First-principles data

ordered GaP0.5As0.5(110) surface (No. 26), 10.3 Å film by RPBE → E_vac − E_VBM 4.94 eV
TiSiC2 (R3m), neutral C-on-Si antisite, 28-atom cell, from the pure elements by PBE → E_form 4.27 eV
thallium monoselenide(10-10) surface (No. 194), 13.5 Å film by PBE → WF 4.86 eV
MgZnSn2O6 (R3), neutral Zn-on-Sn antisite (site 2 of 2), 40-atom cell by PBE+U → total spin magnetic moment of the cell 2 Bohr magnetons, highest spin magnetic moment among all atomic sites 0.186 Bohr magnetons
ordered CdSe0.25S0.75 (No. 215) by PBE → enthalpy of formation -0.63 eV per atom
ZrWN2 (zirconium tungsten nitride) (No. 174) by PBEsol → computed bandgap energy 0.00 eV
NiAs-type chromium monotelluride(11-20) surface, 8.1 Å film by LDA → total magnetic moment per atom 1.68 μB/atom
Rh-Co-Al compound RhCoAl2 (No. 123) by TPSS (remark: doubtful: it includes the strain energy of another functional's geometry) → enthalpy of formation -0.84 eV per atom
cadmium(111) surface (No. 225), 7.6 Å film by PBE (remark: doubtful: the k-mesh, or the interpolation on it, may be too coarse) → electronic DOS in a window of about ±0.2 eV centered on the Fermi energy 0.307 states/eV per atom
Zn3GaAlN4 (zinc gallium aluminum nitride) (No. 9) by PET-OMAD-S+D3(BJ) (machine-learned potential) → atomic volume 13.8 Å3/atom
InGaN2 (Pmc21), (010) surface, 5.9 Å film by HSE06@PBE → E_vac − E_VBM 6.00 eV
palladium(110) surface, 12.5 Å film by PBEsol → WF 4.94 eV [lab value: work function 5.2 eV ((110) face)]
Al4InAs3Sb2 (No. 8) by PBEsol → enthalpy of formation -0.25 eV per atom
ordered CdS0.5Se0.5 (No. 156), neutral cadmium vacancy (VCd) (next to 3 S and 1 Se), 36-atom cell, from the pure elements by r²SCAN+rVV10 (remark: doubtful: it includes the strain energy of another functional's geometry) → E_form 4.11 eV
IrCuAl4 (I422), (100) surface, 9.0 Å film by PET-MAD-S 1.6 (machine-learned potential) → surface energy γ 1.80 J/m²
rh-indium oxide(0001) surface, 14.5 Å film by PBEsol → surface energy γ 1.21 J/m²
TiSn2Se6 (titanium tin selenide) (No. 164), neutral tin-on-titanium antisite defect (SnTi), 36-atom cell, from the pure elements by PBE+D3(BJ) → E_form 2.21 eV
trigonal selenium by PBE+D3(BJ) → atomic volume 24.2 Å3/atom [lab value: volume 27.10 Å³/atom (diffraction)]
Fe-Co compound Fe4Co (No. 166), (10-11) face, 4.2 Å film by PBE (remark: doubtful) → computed bandgap energy 0.00 eV
fluorite-type strontium chloride(111) surface (No. 225), 8.0 Å film by PBEsol → computed bandgap energy 5.25 eV [lab value: bulk SrCl2 (Fm-3m): band gap 7.5 eV]
silver nitrite (No. 44), two-dimensional structure, 2 layers by rev-vdW-DF2 → E_vac − E_VBM 6.72 eV
ZnSb2 (Pa-3), (001) surface, 13.1 Å film by r²SCAN+D4 → electronic DOS in a window of about ±0.2 eV centered on the Fermi energy 0.446 states/eV per atom
InGaAlSb3 (indium gallium aluminum antimonide) (No. 156), (11-20) face, 6.7 Å film by MACE-MPA-0 (machine-learned potential) → surface energy γ 0.42 J/m²
Bi2OS2, two-dimensional structure by r2SCAN → E_vac − E_VBM 5.51 eV
MnP (Pnma), (100) surface, 7.7 Å film by CHGNet 0.3.0 (machine-learned potential) → surface energy γ 1.26 J/m²
In3AsP2 (No. 36) by PBE+D3 → hole effective mass m_h* harmonically averaged over directions 0.096 m_e
MgHg4S5 (I-4m2), (100) surface, 4.1 Å film by PBE+D3 → E_vac − E_VBM 5.44 eV
wurtzite boron nitride(10-10) surface, 15.5 Å film by PBE → mean nearest-neighbor separation 1.530 angstrom, film thickness measured between the outermost atomic centers 13.89 angstrom, minimum interatomic distance 1.393 angstrom
GaAl3PAs3 (Amm2) by PBE0 → computed bandgap energy 2.71 eV
Sn2CGe (P-4m2), neutral C-on-Ge antisite, 32-atom cell, from the pure elements by PBEsol (remark: doubtful: it includes the strain energy of another functional's geometry) → E_form 1.52 eV
Ga2InAsSb2(100) surface (No. 119), 11.0 Å film by PBEsol → surface energy γ 0.29 J/m²
Ga3AsSb2 (Imm2), (010) surface, 6.4 Å film by LDA → EA 4.96 eV